Crystal; Symmetry; System; Method; Remark; Result; expt.
orthorhombic tungsten molybdenum silicide W3MoSi2; Fmm2; [100] axis strained uniaxially by +2%; BEEF-vdW; -; "density of states within about 0.2 eV of the Fermi level 0.650 states/eV per atom; energy relative to the unstrained cell 5.532 meV/atom; uniaxial stress, positive in tension 5.931 GPa"; -
hexagonal hafnium cobalt selenide Hf6CoSe2; P-62m; +2.4% axial strain along [1-100] at fixed cross-section; r2SCAN+rVV10; -; "density of states within about 0.2 eV of the Fermi level 0.489 states/eV per atom; energy relative to the unstrained cell 7.077 meV/atom; uniaxial stress, positive in tension 5.088 GPa"; -
hexagonal yttrium tin carbide Y2SnC; P63/mmc; -3.6% axial strain along [11-20] at fixed cross-section; PBEsol; -; "density of states within about 0.2 eV of the Fermi level 0.402 states/eV per atom; energy relative to the unstrained cell 15.07 meV/atom; uniaxial stress, positive in tension -6.199 GPa"; -
A15 V3Co; -; -; optB88-vdW; -; density of states within about 0.2 eV of the Fermi level 0.826 states/eV per atom; -
tetragonal hafnium gallium silicide Hf6Ga2Si; P4/mmm; -; MS2; -; density of states within about 0.2 eV of the Fermi level 0.994 states/eV per atom; -
Ag3In2; Fddd; -; PBEsol; -; density of states within about 0.2 eV of the Fermi level 0.294 states/eV per atom; -
orthorhombic intermetallic W2NiPt; Pmm2; P = 2 GPa; r²SCAN; -; "density of states within about 0.2 eV of the Fermi level 0.646 states/eV per atom; mean Fermi velocity 3.857 10⁵ m/s"; -
cubic intermetallic Cr3Sn; Pm-3n; -; PBEsol; -; "density of states within about 0.2 eV of the Fermi level 0.966 states/eV per atom; shear modulus (Hill average) 95.83 GPa; Young's modulus (Hill average) 250.7 GPa; elastic constant C11 361.7 GPa; elastic constant C12 145.9 GPa; elastic constant C44 88.53 GPa"; -
rhombohedral SbInPAs; R3m; -; HSE06; doubtful: the cells may differ in a second way, such as a distortion that only some of them made, so their differences needn't come from the stated change; density of states within about 0.2 eV of the Fermi level 0.064 states/eV per atom; -
Fe4CoGa5; P4/mmm; -2% biaxial strain in the (001) plane; BEEF-vdW; -; "density of states within about 0.2 eV of the Fermi level 0.983 states/eV per atom; spin polarisation near the Fermi level -69.05 %; largest spin moment on one atom 0.730 μB"; -
hexagonal intermetallic Pd2Sn3; P63/mmc; -4.5% equibiaxial strain in (10-10), other strain components zero; r²SCAN; -; "density of states within about 0.2 eV of the Fermi level 0.262 states/eV per atom; energy relative to the unstrained cell 68.83 meV/atom; mean in-plane stress, positive in tension -12.72 GPa"; -
cubic lead tin oxide Pb3SnO; Pm-3m; -; HSE06; -; density of states within about 0.2 eV of the Fermi level 0.144 states/eV per atom; -
orthorhombic intermetallic Pd4AuCuSn2; Pmmm; (001) in-plane biaxial strain of -1.5%; HSE06; -; "density of states within about 0.2 eV of the Fermi level 0.426 states/eV per atom; energy relative to the unstrained cell 4.117 meV/atom; mean in-plane stress, positive in tension -2.849 GPa"; -
orthorhombic intermetallic IrCuAl; Imma; -; LDA; -; density of states within about 0.2 eV of the Fermi level 0.540 states/eV per atom; -
hexagonal palladium bismuth telluride Pd2BiTe; P-6m2; [1-100] axis strained uniaxially by -1.2%; MS-PBEl; -; "density of states within about 0.2 eV of the Fermi level 0.500 states/eV per atom; mean Fermi velocity 6.148 10⁵ m/s"; -
monoclinic intermetallic CoPtAl2; P21; +1.5% axial strain along [100] at fixed cross-section; PBEsol; -; "density of states within about 0.2 eV of the Fermi level 0.644 states/eV per atom; spin polarisation near the Fermi level -21.56 %; largest spin moment on one atom 0.631 μB; energy relative to the unstrained cell 2.430 meV/atom; uniaxial stress, positive in tension 3.957 GPa"; -
Sr2Ag2CoO2Se2; I4/mmm; -; r²SCAN; -; "density of states within about 0.2 eV of the Fermi level 0.073 states/eV per atom; spin polarisation near the Fermi level -36.92 %; largest spin moment on one atom 2.396 μB"; ordered moment = 3.7 μB (for Co, 5 K, powder neutron diffraction)
trigonal palladium ditelluride; P-3m1; [0001]–[1-100] shear strain: +0.75%; r2SCAN+SOC; -; "density of states within about 0.2 eV of the Fermi level 0.476 states/eV per atom; energy relative to the unstrained cell 0.039 meV/atom; shear stress 0.071 GPa"; -
monoclinic molybdenum platinum sulfide MoPt2S6; C2/m; -; r2SCAN+rVV10; -; "density of states within about 0.2 eV of the Fermi level 0.144 states/eV per atom; spin polarisation near the Fermi level 88.37 %; largest spin moment on one atom 1.654 μB"; -
trigonal tungsten molybdenum nitride WMo5N3; P3m1; -; PBEsol; -; density of states within about 0.2 eV of the Fermi level 0.550 states/eV per atom; -
rhombohedral intermetallic Fe3Co2Al3; R3m; -; BEEF-vdW; -; "density of states within about 0.2 eV of the Fermi level 0.672 states/eV per atom; spin polarisation near the Fermi level 19.86 %; largest spin moment on one atom 2.457 μB"; -
cubic intermetallic NbCoCu4; F-43m; +3% equibiaxial strain in (001), other strain components zero; PBEsol; doubtful: the average over energy may be far from the value at the Fermi level itself, and can even change the other way; density of states within about 0.2 eV of the Fermi level 0.436 states/eV per atom; -
hexagonal chromium(II) sulfide; P63/mmc; +2.4% equibiaxial strain in (0001), other strain components zero; HSE06; -; "density of states within about 0.2 eV of the Fermi level 0.565 states/eV per atom; largest spin moment on one atom 3.187 μB"; unstrained CrS (monoclinic, C2/c): ordered moment = 3.4 μB (for Cr, neutron diffraction)
monoclinic platinum tungsten selenide PtWSe4; C2/m; -; rVV10; -; density of states within about 0.2 eV of the Fermi level 0.531 states/eV per atom; -